Calculated properties

Calculations on InGaTe2 (P-6m2) with PET-OMAD-S+D3(BJ) (machine-learned potential) yield a mean atomic volume of 30 Å^3/atom.

Calculations on PbSbO3 (Fm-3m) with GGA-PBEsol yield an E_f of -1.2 eV/atom.

Calculations on MnBi2Te4 (R-3m) with PBE+D3(BJ) yield a mean atomic volume of 30 Å^3/atom. In the lab, it shows a volume of 31.69 Å³/atom (diffraction).

With r²SCAN, we obtain for ordered W0.375Mo0.625N (C2/m) an E_f of -0.4 eV/atom.

With DFT-LDA, we obtain for C (Fd-3m) a calculated VBM–CBM gap of 4.1 eV. In the lab, it shows a band gap of 5.4 eV (diamond, 0 K).

Calculations on Rb3NbO8 (I-42m) with revTPSS yield an E_f of -1.4 eV/atom.

Calculations on PbFeO2 (P4/mmm) with GGA-PBEsol yield a density of states at the Fermi energy of 1.114 states/eV per atom, an avg. Fermi velocity vF of 1.609 10⁵ m/s, a degree of spin polarisation around EF of -88.01 %, a VRH shear modulus G of 38.09 GPa, a Young's modulus (Voigt–Reuss–Hill average) of 103.5 GPa and an elastic stiffness c11 of 163.7 GPa.

Calculations on Li2ZnTiH8 (P-1) with GGA-PBEsol yield a mean atomic volume of 8 Å^3/atom.

Calculations on ordered Ge0.75Sn0.25 (C2/m) with r²SCAN yield a mean atomic volume of 26 Å^3/atom.

Calculations on TaVO4 (P21/c) with LAK yield a largest local spin magnetic moment μ_spin of 1.822 μ_B.

With GGA-PBE, we obtain for Fe3Si (Pm-3n) (remark: doubtful: it includes the strain energy of another functional's geometry) an E_f of -0.3 eV/atom. In the lab, Fe3Si (Fm-3m) shows a formation enthalpy of -93.8 kJ/mol (298 K).

Calculations on Ti6BSi2 (P-62m) with r²SCAN yield a mean atomic volume of 15 Å^3/atom. Experimentally, Ti6BSi2 (P-62m) has a volume of 14.86 Å³/atom (diffraction).

With GGA-PBE, we obtain for SnC3Si (R3m) an E_f of 0.9 eV/atom.

With SevenNet-l3i5 (machine-learned potential), we obtain for InGa2AlS6 (R3) a mean atomic volume of 20 Å^3/atom.

Calculations on ZrMoN2 (P-6m2) with RPBE yield a mean atomic volume of 11 Å^3/atom.

With GGA-PBE, we obtain for ordered Cd0.8Zn0.2Te (Imm2) a hole conductivity effective mass (directional harmonic mean) of 0.143 m_0.